Simulation summary

| Formula | Symmetry | System | Functional | Result | expt. |
|---|---|---|---|---|---|
| Ag3Au3Sb2 | R3m | at 4 GPa | GGA-PBEsol | unit-cell parameter a 4.702 Å; length of lattice vector c 23.01 Å; crystal density 13.09 g/cc; mean NN distance 2.859 Å; min. Ag–1NN distance 2.833 Å; maximum distance from Ag to its first-shell neighbors 3.328 Å | - |
| AgInBr₂ | P3̄m1, No. 164 | - | GGA-PBE | unit-cell parameter a 4.322 Å; length of lattice vector c 7.498 Å; crystal density 5.237 g/cc; mean NN distance 3.036 Å; min. Br–1NN distance 2.940 Å; maximum distance from Br to its first-shell neighbors 2.940 Å | - |
| SnSi₅C₆ | C2, No. 5 | at a pressure of 20 GPa | r2SCAN meta-GGA | unit-cell parameter a 9.704 Å; b-axis length 4.352 Å; length of lattice vector c 6.145 Å; crystal density 4.464 g/cc; mean NN distance 1.854 Å; min. Sn–1NN distance 2.060 Å | - |
| Ru2PtAgAl | I4mm | +1.5% uniaxial strain along [110] | GGA-PBEsol | unit-cell parameter a 2.889 Å; length of lattice vector c 17.23 Å; crystal density 12.29 g/cc; mean NN distance 2.602 Å; min. Pt–1NN distance 2.690 Å; maximum distance from Pt to its first-shell neighbors 2.889 Å | - |
| MgSnN₂ | P3m1, No. 156 | (0001) in-plane biaxial strain of -1% | GGA-PBE | unit-cell parameter a 3.418 Å; length of lattice vector c 5.632 Å; crystal density 4.984 g/cc; mean NN distance 2.058 Å; min. Sn–1NN distance 2.008 Å; maximum distance from Sn to its first-shell neighbors 2.148 Å | - |
| CaF₂ | Fm3̄m, No. 225 | at a pressure of 2.5 GPa | GGA-PBEsol | unit-cell parameter a 5.364 Å; crystal density 3.360 g/cc; mean NN distance 2.323 Å; ⟨d⟩ from the Ca site to its 8 NNs 2.323 Å | CaF2 (Fm-3m) at ambient pressure: a = 5.45 Å; CaF2 (cubic, Fm-3m) at ambient pressure: density 3.18 g/cm³ (293 K) |
| Pt₂GeSi | Pmc2₁, No. 26 | (001) in-plane biaxial strain of -0.75% | GGA-PBE | unit-cell parameter a 3.659 Å; b-axis length 6.068 Å; length of lattice vector c 5.785 Å; crystal density 12.69 g/cc; mean NN distance 2.454 Å; min. Pt–1NN distance 2.417 Å | - |
| NbVN₂ | P3m1, No. 156 | - | GGA-PBE | unit-cell parameter a 2.864 Å; length of lattice vector c 11.09 Å; crystal density 7.247 g/cc; mean NN distance 2.137 Å; min. Nb–1NN distance 2.191 Å; maximum distance from Nb to its first-shell neighbors 2.241 Å | - |
| Fe₁₂Pt₃Pd | I4/mmm, No. 139 | +2% uniaxial strain parallel to [001] | GGA-PBEsol | unit-cell parameter a 5.137 Å; length of lattice vector c 15.03 Å; crystal density 11.40 g/cc; mean NN distance 2.568 Å; min. Fe–1NN distance 2.568 Å; maximum distance from Fe to its first-shell neighbors 2.620 Å | - |
| AgCu₅I₆ | Pm, No. 6 | +0.75% uniaxial strain parallel to [010] | GGA-PBE | unit-cell parameter a 7.534 Å; b-axis length 4.376 Å; length of lattice vector c 10.70 Å; crystal density 5.588 g/cc; mean NN distance 2.652 Å; min. I–1NN distance 2.624 Å | - |
| CsLuS₂ | P6₃/mmc, No. 194 | (0001) in-plane biaxial strain of +1.5% | GGA-PBEsol | unit-cell parameter a 4.012 Å; length of lattice vector c 15.66 Å; crystal density 5.657 g/cc; mean NN distance 2.887 Å; min. Cs–1NN distance 3.413 Å; maximum distance from Cs to its first-shell neighbors 3.413 Å | unstrained CsLuS2 (P63/mmc): a = 3.98 Å |
| anti-NiAs-type NbN | - | - | GGA-PBEsol | unit-cell parameter a 2.958 Å; length of lattice vector c 5.504 Å; crystal density 8.516 g/cc; mean NN distance 2.193 Å; min. N–1NN distance 2.193 Å; maximum distance from N to its first-shell neighbors 2.193 Å | a = 2.968, c = 5.548 Å (hexagonal); NbN (phase not stated): density 8.4 g/cm³ (298 K) |